DFT results

HSE06 predicts that HfPd2In (space group P4/mmm, tetragonal) (+1.6% biaxial strain in the (001) plane) has a cell volume per atom of 18.5 Å³/atom. PBEsol predicts that BaCa3S4 (space group Cmmm, orthorhombic) (P2/m order) has a cell volume per atom of 24.9 Å³/atom. PBEsol gives La2Pt2Pd4B (space group I4/mmm, tetragonal) (-2% biaxial strain in the (001) plane) a cell volume per atom of 16.7 Å³/atom. r²SCAN predicts that Pb4MgSe2Te3 (space group I4mm, tetragonal) has a cell volume per atom of 31.3 Å³/atom. PBEsol predicts that RuMo3 (space group P2_1/m, monoclinic) has a cell volume per atom of 15.0 Å³/atom. PET-OMat-S (machine-learned potential) predicts that TiFe2Si (space group Fm-3m) has a cell volume per atom of 11.5 Å³/atom. HSE06 predicts that CdGePAs (space group Pc) has a cell volume per atom of 23.8 Å³/atom. r2SCAN+rVV10 predicts that NbNi2Zn3 (space group P4/mmm, tetragonal) has a cell volume per atom of 12.8 Å³/atom. r²SCAN gives MgCu2SnS4 (space group I-42m, tetragonal) a cell volume per atom of 20.6 Å³/atom. HSE06 gives CsBaP (space group P4/nmm, tetragonal) a cell volume per atom of 43.2 Å³/atom. r²SCAN gives calcium metastannate (space group I4/mcm, tetragonal) a cell volume per atom of 12.6 Å³/atom. As measured, CaSnO3 (Pm-3m) has a volume of 10.97 Å³/atom (diffraction). PBEsol gives Sc2Ti2CdSb (space group I4mm, tetragonal) a cell volume per atom of 20.5 Å³/atom. r²SCAN predicts that VWMoPd (space group P4mm, tetragonal) (P4mm order with 29% unlike pairs) has a cell volume per atom of 14.9 Å³/atom. r²SCAN gives YInAl2O6 (space group Cm, monoclinic) a cell volume per atom of 11.3 Å³/atom. PET-OMAD-S (machine-learned potential) predicts that Ir2Cu3Al3 (space group P3m1, trigonal) has a cell volume per atom of 14.1 Å³/atom. Tersoff (force field) gives SiGe7 (space group P-4m2, tetragonal) a cell volume per atom of 22.3 Å³/atom. HSE06 predicts that CaGeS2O8 (space group R-3m, rhombohedral) has a cell volume per atom of 12.5 Å³/atom. EAM (force field) predicts that CoAg2Cu2 (space group I4/mmm, tetragonal) has a cell volume per atom of 14.2 Å³/atom. PET-OMat-S (machine-learned potential) predicts that YCoIn5 (space group P4/mmm, tetragonal) (+2.4% uniaxial strain along [001]) has a cell volume per atom of 22.8 Å³/atom. PBEsol predicts that Y2OsPt3Si4 (space group P-4m2) (+1.2% biaxial strain in the (001) plane) has a cell volume per atom of 16.9 Å³/atom. LDA predicts that Sn2Te3 (space group R-3m, rhombohedral) (+3.6% biaxial strain in the (0001) plane) has a cell volume per atom of 30.8 Å³/atom. MS-PBEl predicts that U3Si (space group Pm-3m) has a cell volume per atom of 18.2 Å³/atom. Experiment gives it a volume of 20.52 Å³/atom (diffraction). PET-MAD-S 1.6 (machine-learned potential) predicts that Y2Ga2Se (space group R-3m) has a cell volume per atom of 22.4 Å³/atom. rVV10 gives stannic fluoride (space group C2/c, monoclinic) a cell volume per atom of 12.0 Å³/atom. Experimentally, SnF4 (I4/mmm) has a volume of 13.01 Å³/atom (diffraction). HSEsol gives MnCo5Ga4 (space group P4/mmm, tetragonal) (remark: doubtful) a cell volume per atom of 11.7 Å³/atom. MACE-MPA-0 (machine-learned potential) gives Zn2GaAl (space group Pmma) a cell volume per atom of 16.4 Å³/atom. r²SCAN gives CdSc4P4Se (space group R3m, rhombohedral) a cell volume per atom of 26.5 Å³/atom. rVV10 gives ethanenitrile (space group P2_1/c, monoclinic) (at 6 GPa) a cell volume per atom of 7.7 Å³/atom. In experiments on C2H3N (P21/c) at ambient pressure, the volume is 11.06 Å³/atom (201 K, diffraction). PET-OMat-S (machine-learned potential) gives LaGaAsBi (space group C2221) a cell volume per atom of 27.1 Å³/atom. r²SCAN gives CrFe2Ni5 (space group I4/mmm, tetragonal) (-1% biaxial strain in the (001) plane) (remark: doubtful: it relaxed to a cell whose proportions differ from the given one's by over 8%) a cell volume per atom of 11.3 Å³/atom. r²SCAN predicts that CdSc2Zr (space group P4/mmm, tetragonal) has a cell volume per atom of 22.9 Å³/atom. PBEsol gives Sc3In3HfSe8 (space group R-3m, rhombohedral) a cell volume per atom of 25.2 Å³/atom.